Simulation summary

With PBEsol, we obtain for Zr4InSiC2 in P-6m2 a length of lattice vector a of 3.310 Å, a c-axis lattice parameter of 14.21 Å, a density of 6.551 g/cc and a nearest-neighbor distance averaged over all atoms of 2.458 Å.
Experiment gives GeAs2Te4 (R-3m) a = 4.083, c = 40.38 Å (trigonal) and a density of 6.26 g/cm³ (trigonal, X-ray density). Calculations on rhombohedral GeAs2Te4 in R-3m with r2SCAN+rVV10 yield a length of lattice vector a of 4.085 Å, a c-axis lattice parameter of 40.28 Å, a density of 6.271 g/cc, a nearest-neighbor distance averaged over all atoms of 2.872 Å, a d_min(As–first shell) of 2.828 Å and a longest center-to-vertex distance in the As coordination polyhedron of 2.999 Å.
In the lab, CdTe (cubic, F-43m) shows a density of 5.86 g/cm³. Calculations on cinnabar CdTe in P3121 with PBEsol yield a length of lattice vector a of 4.527 Å, a c-axis lattice parameter of 10.27 Å, a density of 6.561 g/cc and a nearest-neighbor distance averaged over all atoms of 2.836 Å.
With HSE06, we obtain for rhombohedral Sr2AsI in R-3m (ε_[1-100] = +3%, uniaxial) a length of lattice vector a of 4.716 Å, a c-axis lattice parameter of 23.39 Å, a density of 4.245 g/cc, a nearest-neighbor distance averaged over all atoms of 3.211 Å, a d_min(I–first shell) of 3.569 Å and a longest center-to-vertex distance in the I coordination polyhedron of 3.623 Å.
Measurements on VLuO4 (zircon-type, I41/amd) find a density of 6.266 g/cm³ (single crystal, 296 K, X-ray density, single-crystal X-ray diffraction). Calculations on scheelite-type VLuO4 in I41/a (10 GPa) with HSE06 yield a length of lattice vector a of 4.892 Å, a c-axis lattice parameter of 10.79 Å, a density of 7.455 g/cc, a nearest-neighbor distance averaged over all atoms of 1.793 Å, a d_min(V–first shell) of 1.699 Å and a longest center-to-vertex distance in the V coordination polyhedron of 1.699 Å.
Calculations on tetragonal Ti4Ag in I4/mmm with r2SCAN yield a length of lattice vector a of 2.911 Å, a c-axis lattice parameter of 20.29 Å, a density of 5.784 g/cc, a nearest-neighbor distance averaged over all atoms of 2.851 Å, a d_min(Ti–first shell) of 2.836 Å and a longest center-to-vertex distance in the Ti coordination polyhedron of 2.950 Å.
With r2SCAN, we obtain for monoclinic CrY2N in C2/m a length of lattice vector a of 5.981 Å, a b-axis length of 3.453 Å, a c-axis lattice parameter of 8.182 Å, a density of 4.941 g/cc, a nearest-neighbor distance averaged over all atoms of 2.632 Å and a mean nearest-neighbour (NN) distance of chromium for a coordination number of 12 of 3.366 Å.
Calculations on Mg2HgZn5Se8 in P3m1 (+1.5% uniaxial strain along [11-20]) with HSE06 yield a length of lattice vector a of 4.107 Å, a c-axis lattice parameter of 26.94 Å, a density of 5.046 g/cc, a nearest-neighbor distance averaged over all atoms of 2.500 Å, a d_min(Hg–first shell) of 2.628 Å and a longest center-to-vertex distance in the Hg coordination polyhedron of 2.639 Å.
With rVV10, we obtain for ZrTiSe4 in P2/m (+1.5% biaxial strain in the (100) plane) a length of lattice vector a of 6.040 Å, a b-axis length of 3.763 Å, a c-axis lattice parameter of 6.522 Å, a density of 5.097 g/cc, a nearest-neighbor distance averaged over all atoms of 2.637 Å and a d_min(Zr–first shell) of 2.715 Å.
Calculations on rhombohedral TiIn2ZnO6 in R3 with r2SCAN yield a length of lattice vector a of 5.313 Å, a c-axis lattice parameter of 14.19 Å, a density of 6.301 g/cc, a nearest-neighbor distance averaged over all atoms of 1.968 Å, a d_min(Zn–first shell) of 1.975 Å and a longest center-to-vertex distance in the Zn coordination polyhedron of 1.975 Å.
Calculations on monoclinic GaIn2YN4 in Pm with HSE06 yield a length of lattice vector a of 5.503 Å, a b-axis length of 3.510 Å, a c-axis lattice parameter of 6.177 Å, a density of 6.183 g/cc, a nearest-neighbor distance averaged over all atoms of 2.068 Å and a cell angle beta (conventional cell) of 90.39 deg.
With r2SCAN, we obtain for cubic ZnNiCoZr in F-43m a length of lattice vector a of 6.018 Å, a density of 8.359 g/cc, a nearest-neighbor distance averaged over all atoms of 2.606 Å, a d_min(Zn–first shell) of 2.606 Å and a longest center-to-vertex distance in the Zn coordination polyhedron of 2.606 Å.
With r2SCAN, we obtain for rhombohedral Ti2SbS in R3m a length of lattice vector a of 3.566 Å, a c-axis lattice parameter of 19.35 Å, a density of 5.832 g/cc and a nearest-neighbor distance averaged over all atoms of 2.517 Å.
In experiments on unstrained AlTi2N (211 MAX phase, P63/mmc), a = 2.989, c = 13.614 Å. In experiments on unstrained AlTi2N (P63/mmc), the density is 4.31 g/cm³ (ceramic). Calculations on MAX-phase AlTi2N ((0001) plane strained biaxially by -0.5%) with r2SCAN yield a length of lattice vector a of 2.963 Å, a c-axis lattice parameter of 13.65 Å, a density of 4.376 g/cc, a nearest-neighbor distance averaged over all atoms of 2.260 Å, a d_min(Al–first shell) of 2.820 Å and a longest center-to-vertex distance in the Al coordination polyhedron of 2.963 Å.
Calculations on tetragonal In3AlZn2Y6 in I4mm with r2SCAN yield a length of lattice vector a of 5.120 Å, a c-axis lattice parameter of 22.60 Å, a density of 5.805 g/cc and a nearest-neighbor distance averaged over all atoms of 3.147 Å.
Calculations on Ga7N2P4As in R3m with r2SCAN yield a length of lattice vector a of 3.703 Å, a c-axis lattice parameter of 63.56 Å, a density of 4.718 g/cc and a nearest-neighbor distance averaged over all atoms of 2.195 Å.
In the lab, AlN (P63mc) shows a = 3.111, c = 4.978 Å and a density of 3.26 g/cm³ (2H). With r2SCAN, we obtain for wurtzite AlN a length of lattice vector a of 3.105 Å, a c-axis lattice parameter of 4.975 Å, a density of 3.277 g/cc, a nearest-neighbor distance averaged over all atoms of 1.887 Å and a shortest Al–X distance (X any atom) of 1.887 Å.
Calculations on tetragonal ZnMg2O3 in I4/mmm (ε_[001] = -0.8%, uniaxial) with r2SCAN yield a length of lattice vector a of 2.996 Å, a c-axis lattice parameter of 12.56 Å, a density of 4.772 g/cc, a nearest-neighbor distance averaged over all atoms of 2.087 Å, a d_min(O–first shell) of 2.081 Å and a longest center-to-vertex distance in the O coordination polyhedron of 2.119 Å.
With r2SCAN, we obtain for trigonal Ca2BaP2 in P-3m1 (ε_[11-20] = -1.5%, uniaxial) a length of lattice vector a of 4.767 Å, a c-axis lattice parameter of 7.891 Å, a density of 3.018 g/cc, a nearest-neighbor distance averaged over all atoms of 2.964 Å, a d_min(Ba–first shell) of 3.402 Å and a longest center-to-vertex distance in the Ba coordination polyhedron of 3.450 Å.
Experiment gives CuAgO2 (C2/m) a = 6.062, b = 2.802, c = 5.859 Å (powder X-ray diffraction, on the paper's own axes). Calculations on monoclinic CuAgO2 in C2/m with PBEsol yield a length of lattice vector a of 6.220 Å, a b-axis length of 2.792 Å, a c-axis lattice parameter of 5.801 Å, a density of 7.118 g/cc, a nearest-neighbor distance averaged over all atoms of 1.922 Å and a cell angle beta (conventional cell) of 109.6 deg.
Calculations on Sr2AsCl in R-3m with r2SCAN yield a length of lattice vector a of 4.513 Å, a c-axis lattice parameter of 21.29 Å, a density of 3.789 g/cc, a nearest-neighbor distance averaged over all atoms of 3.104 Å and a mean nearest-neighbour (NN) distance of chlorine for a coordination number of 6 of 3.261 Å.
Measurements on VB (Cmcm) find a = 3.06, b = 8.048, c = 2.972 Å (on the paper's own axes). Measurements on unstrained VB (CrB type, Cmcm) find a density of 5.44 g/cm³ (pycnometry). With r2SCAN, we obtain for CrB-type VB in Cmcm (-1.2% biaxial strain in the (100) plane) a length of lattice vector a of 3.050 Å, a b-axis length of 7.909 Å, a c-axis lattice parameter of 2.922 Å, a density of 5.819 g/cc, a nearest-neighbor distance averaged over all atoms of 1.993 Å and a d_min(B–first shell) of 1.771 Å.
Calculations on TaSi in Immm with r2SCAN yield a length of lattice vector a of 3.385 Å, a b-axis length of 4.968 Å, a c-axis lattice parameter of 7.784 Å, a density of 10.61 g/cc and a nearest-neighbor distance averaged over all atoms of 2.501 Å.
Calculations on tetragonal Al2Ag2La in I4/mmm with r2SCAN yield a length of lattice vector a of 4.534 Å, a c-axis lattice parameter of 10.46 Å, a density of 6.308 g/cc, a nearest-neighbor distance averaged over all atoms of 2.769 Å, a d_min(La–first shell) of 3.453 Å and a longest center-to-vertex distance in the La coordination polyhedron of 3.462 Å.